{"formula": "NaCl-type cadmium sulfide", "case": "ε_biax = -1% in the (110) plane", "xc": "HISS", "remark": "without LO-TO splitting", "maximum zone-center phonon frequency (no LO-TO splitting) [cm⁻¹]": 150, "lab value": "CdS (F-43m): highest zone-centre phonon 246 cm⁻¹ (film, 4.1 nm, 100 K, in situ resonant Raman)"}
{"formula": "tetragonal EuY2O4I", "sg": "No. 123", "xc": "LDA+U+SOC", "calculated VBM–CBM gap [eV]": 1.85}
{"formula": "rhombohedral ordered InP0.25Sb0.75", "sg": "No. 160", "xc": "PET-OMAD-S (machine-learned potential)", "E_f [eV per atom]": -0.07}
{"formula": "trigonal W3TaSi2C6", "sg": "No. 156", "xc": "DFT (r2SCAN)", "calculated VBM–CBM gap [eV]": 0.00}
{"formula": "triclinic CoSnCl5F", "sg": "No. 1", "xc": "PBEsol+U", "max. atomic spin moment ms [μB]": 2.707}
{"formula": "reidite (ZrSiO4)", "sg": "I41/a", "xc": "DFT (PBEsol)", "static εr": 15.8, "lab value": "ZrSiO4 (phase not stated): static permittivity 12.6 (at 1 MHz)"}
{"formula": "orthorhombic Zr3SiO", "sg": "No. 63", "xc": "hybrid DFT (HSE06)", "V/N [Å3/atom]": 16.3}
{"formula": "tetragonal BeCd2S2Se", "sg": "No. 119", "xc": "DFT (PBEsol)", "bulk modulus B0 [GPa]": 67}
{"formula": "tetragonal manganese cadmium germanide Mn2CdGe", "sg": "No. 107", "xc": "HSE12s", "remark": "doubtful: the cells may be in different spin or electronic states, so their differences needn't come from the stated change", "V/N [Å3/atom]": 14.8}
{"formula": "trigonal indium(I) selenide", "sg": "No. 164", "case": "(11-20) biaxial strain, ε∥ = -1.5%, ε⊥ = 0", "xc": "r2SCAN+rVV10", "average DOS within approximately ±0.2 eV of the Fermi level [states/eV per atom]": 0.295, "Fermi-surface average of vF [10⁵ m/s]": 8.709}
{"formula": "cubic zirconium trialuminide", "xc": "DFT (PBEsol)", "bulk modulus B0 [GPa]": 109}
{"formula": "LaAg2Si2", "sg": "I4/mmm", "xc": "DFT (PBEsol)", "ab-plane electron-phonon resistivity at 300 K [micro-ohm cm]": 13.22, "phonon resistivity ρph parallel to c at T = 300 K [micro-ohm cm]": 13.13, "e-ph coupling constant": 0.225, "electron MFP at 300 K [nm]": 15.35}
{"formula": "half-Heusler TaPtGa", "xc": "DFT (PBEsol)", "V/N [Å3/atom]": 17.9}
{"formula": "tetragonal calcium ruthenium nickel silicide CaRuNiSi2", "sg": "No. 119", "xc": "hybrid DFT (HSE06)", "E_f [eV per atom]": -0.75}
{"formula": "SrMgLaIn", "sg": "P4mm", "xc": "SCAN+rVV10", "E_f [eV per atom]": -0.38}
{"formula": "cubic sodium cadmium iridium hydride NaCdIrH6", "sg": "No. 216", "xc": "PET-MAD-S 1.6 (machine-learned potential)", "wavenumber of the lowest-lying optical phonon at the Brillouin zone centre (negative if imaginary) [cm⁻¹]": 76.10}